Q: What does HSE06+D3 give for a sheet of Pd3V2S8 (P-3m1) (2 monolayers)?
A: The electron affinity is 5.02 eV.

Q: What does N12-SX give for a (10-10)-oriented InGa3Al2N6 surface (P31m) (t_film = 14.5 Å) (remark: doubtful: it includes the strain energy of another functional's geometry)?
A: The surface energy is 2.05 J/m².

Task: estimate the GAM result for a (101)-oriented Mg2Sc2Ir4B surface (I4/mmm) (t_film = 18.7 Å).
Answer: density of states within about 0.2 eV of the Fermi level 0.272 states/eV per atom

Q: What does PET-OMAD-S (machine-learned potential) give for barium zinc oxysulfide (Pca21)?
A: The volume is 20.6 Å³ per atom.
Experimentally, BaZnOS (Cmcm) has a volume of 19.47 Å³/atom (240 K, diffraction).

Q: What does HSE03 give for the (11-20) surface of Ru5Ni2 (R-3m) (4.0 Å film) (remark: doubtful: it includes the strain energy of another functional's geometry)?
A: The surface energy is 2.73 J/m².

Q: What does HSE06 hybrid DFT give for SrRh6Sb3As (P-6m2)?
A: The density of states within about 0.4 eV of the Fermi level is 0.352 states/eV per atom.

Task: estimate the MACE-MPA-0 (machine-learned potential) result for La3YSb3Bi (Immm).
Answer: bulk modulus 49 GPa

Task: estimate the revTPSS result for Mn_{Ge} (site 2 of 3) in calcium metagermanate wollastonite (substituted fraction x = 1/6) (remark: doubtful).
Answer: computed widest gap near the Fermi level 1.033 eV